DFT (PBEsol) predicts that Co3Pd (Pmmn) has a formation energy of 0.0 eV per atom.
HISS gives Ta2WFe (P4/mmm) (no spin) a calculated band gap of 0.0 eV.
SevenNet-0 (machine-learned potential) predicts that monoclinic ordered Rb<sub>0.25</sub>K<sub>0.75</sub>GaH (Pm) has a formation energy of -0.2 eV per atom.
DFT (PBEsol) gives Ca4NiO6 (R-3c) (remark: without LO-TO splitting) a highest zone-center phonon of 563 cm⁻¹.
r2SCAN meta-GGA gives orthorhombic Fe<sub>5</sub>Co<sub>6</sub>In (Immm) (+1.6% biaxial strain in the (001) plane) a magnetic moment of 2.1 μB per atom.
r2SCAN meta-GGA predicts that Cu3AuS2 (R32) (+1.5% uniaxial strain along [0001]) has a lattice constant a of 6.911 Å, a lattice constant c of 8.286 Å, a density of 6.566 g/cm³, a mean distance to the nearest neighbour of 2.186 Å, a shortest distance from S to its first shell of neighbours of 2.160 Å and a longest distance from S to its first shell of neighbours of 2.313 Å.
r2SCAN+rVV10 predicts that orthorhombic Ba<sub>2</sub>Fe<sub>13</sub>O<sub>22</sub> (Cmce) has a formation energy of -1.8 eV per atom.
DFT (PBEsol) predicts that tetragonal LiAg<sub>2</sub>PS<sub>4</sub> (I-42m) has a static dielectric constant of 9.
GFN1-xTB (tight binding) predicts that tetragonal ordered PbS<sub>0.25</sub>Te<sub>0.75</sub> (P4/mmm) (-1% uniaxial strain along [001]) has an energy relative to the unstrained cell of 2.862 meV/atom and a uniaxial stress, positive in tension of -3.278 GPa.
rev-vdW-DF2 gives rhombohedral Bi<sub>2</sub>Se<sub>2</sub>Te (R3m) (+3% biaxial strain in the (0001) plane, other dimensions held) a calculated band gap of 0.3 eV. In the lab, unstrained Bi2Se2Te (alloy, R-3m) shows a band gap of 0.25 eV (ARPES at 10-80 K).
SevenNet-l3i5 (machine-learned potential) gives trigonal NiSn<sub>4</sub> (P3<sub>1</sub>21) a volume of 23 Å³ per atom.
r2SCAN meta-GGA predicts that tetragonal BaAgZn<sub>6</sub> (P4/mmm) has a lattice constant a of 4.527 Å, a lattice constant c of 8.018 Å, a density of 6.441 g/cm³ and a mean distance to the nearest neighbour of 2.720 Å.
CAM-B3LYP gives rhombohedral KLiTlAs (R3m) (on the lattice of KLiTlSb) (remark: doubtful: it relaxed to a cell whose proportions differ from the given one's by over 8%) a calculated smallest direct gap of 2.768 eV.
BEEF-vdW predicts that monoclinic NbZnI<sub>4</sub> (C2/m) (remark: doubtful: it includes the strain energy of another functional's geometry) has a formation energy of -0.5 eV per atom.
r2SCAN meta-GGA gives cubic InMn<sub>4</sub>NiSe<sub>8</sub> (F-43m) (remark: doubtful) a bulk modulus of 66 GPa.
WC gives monoclinic Fe<sub>3</sub>Ni (P2/m) a density of states within about 0.2 eV of the Fermi level of 1.102 states/eV per atom, a mean Fermi velocity of 2.606 10⁵ m/s, a spin polarisation near the Fermi level of -28.20 % and a largest spin moment on one atom of 2.413 μB.
rev-vdW-DF2 predicts that monoclinic CuF<sub>3</sub> (C2/m) has a largest spin moment on one atom of 1.029 μB and a median energy of the optical transitions of 2.711 eV.
DFT (PBEsol) gives tetragonal Ni<sub>3</sub>Co<sub>4</sub> (I4/mmm) a volume of 11 Å³ per atom.
GLLB-SC predicts that orthorhombic SrHgGeSe<sub>4</sub> (Ama2) has an electron effective mass of 0.49 electron masses.
HSE06 hybrid DFT gives monoclinic ordered ZnHf<sub>0.5</sub>Zr<sub>0.5</sub>N<sub>2</sub> (P2/m) an elastic Debye temperature of 405.7 K.
DFT-LDA predicts that Y2TaP3O (Immm) (remark: doubtful: it includes the strain energy of another functional's geometry) has a formation energy of -1.5 eV per atom.
DFT-LDA predicts that trigonal SrPb<sub>2</sub>Te<sub>3</sub> (P-3m1) has an elastic Debye temperature of 193.7 K.
DFT-LDA predicts that MnTe (F-43m) (+0.75% biaxial strain in the (111) plane) has a density of states within about 0.2 eV of the Fermi level of 0.857 states/eV per atom, a mean Fermi velocity of 2.812 10⁵ m/s, a spin polarisation near the Fermi level of -42.54 %, a largest spin moment on one atom of 3.961 μB, a magnetocrystalline anisotropy (positive for an easy axis) of -0.037 meV/atom and a magnetocrystalline anisotropy per volume (positive for an easy axis) of -0.213 MJ/m³. In the lab, unstrained MnTe (NiAs type, P63/mmc) shows an ordered moment of 5 μB (for Mn).
mTASK gives tetragonal MgInGaTe<sub>4</sub> (I-4) a calculated smallest direct gap of 2.272 eV.